Simulation summary

Calculations on AuAg3In4 (P3m1) (under uniaxial strain of +1.6% in the [0001] direction) with DFT-PBEsol yield a lattice parameter a of 3.190 angstrom, a lattice parameter c of 18.41 angstrom, a density of 10.03 g/cm³, an average nearest-neighbor distance of 2.890 angstrom, a shortest In nearest-neighbour distance of 2.881 angstrom and a first-shell In bond distance (max.) of 3.277 angstrom.
Calculations on GeBiSbTe4 (I-4m2) with DFT-PBE yield a lattice parameter a of 6.178 angstrom, a lattice parameter c of 12.28 angstrom, a density of 6.472 g/cm³ and an average nearest-neighbor distance of 3.038 angstrom.
With DFT (r2SCAN), we obtain for ZrMo5N6 (C2/m) a lattice parameter a of 14.99 angstrom, a cell length b of 2.903 angstrom, a lattice parameter c of 5.723 angstrom, a density of 8.736 g/cm³, an average nearest-neighbor distance of 2.164 angstrom and an angle β between the conventional lattice vectors a and c of 90.12 deg.
Calculations on Ag2In2GeS6 (Cc) with DFT-PBEsol yield a lattice parameter a of 12.19 angstrom, a cell length b of 7.146 angstrom, a lattice parameter c of 12.14 angstrom, a density of 4.747 g/cm³, an average nearest-neighbor distance of 2.367 angstrom and an angle β between the conventional lattice vectors a and c of 109.9 deg. When Ag2In2GeS6 (Cc) is measured, a = 12.221 Å (single crystal, 293 K, single-crystal X-ray diffraction, on the paper's own axes) and the density is 4.6604 g/cm³ (monoclinic, calculated from X-ray cell, X-ray diffraction).
With DFT (r2SCAN), we obtain for La4LuSc3O12 (P-1) (under uniaxial strain of +1% in the [001] direction) a lattice parameter a of 5.700 angstrom, a cell length b of 5.850 angstrom, a lattice parameter c of 8.264 angstrom, a density of 6.372 g/cm³, an average nearest-neighbor distance of 2.170 angstrom and a shortest La nearest-neighbour distance of 2.375 angstrom.
With DFT-PBE, we obtain for wurtzite MgTe (under biaxial strain of +1.5% in the (0001) plane) a lattice parameter a of 4.676 angstrom, a lattice parameter c of 7.406 angstrom, a density of 3.598 g/cm³, an average nearest-neighbor distance of 2.826 angstrom, a shortest Te nearest-neighbour distance of 2.826 angstrom and a first-shell Te bond distance (max.) of 2.838 angstrom. Experiment gives unstrained MgTe (wurtzite, P63mc) a = 4.54, c = 7.39 Å (298 K) and a density of 3.85 g/cm³.
With DFT-PBE, we obtain for ordered In0.5Ga0.5P0.5As0.5 (P3m1) a lattice parameter a of 4.125 angstrom, a lattice parameter c of 13.65 angstrom, a density of 4.798 g/cm³, an average nearest-neighbor distance of 2.498 angstrom, a shortest In nearest-neighbour distance of 2.551 angstrom and a first-shell In bond distance (max.) of 2.676 angstrom.
With DFT-PBEsol, we obtain for Mg3CdZn2O6 (P3m1) a lattice parameter a of 3.044 angstrom, a lattice parameter c of 15.03 angstrom, a density of 5.676 g/cm³, an average nearest-neighbor distance of 2.135 angstrom, a shortest Cd nearest-neighbour distance of 2.313 angstrom and a first-shell Cd bond distance (max.) of 2.317 angstrom.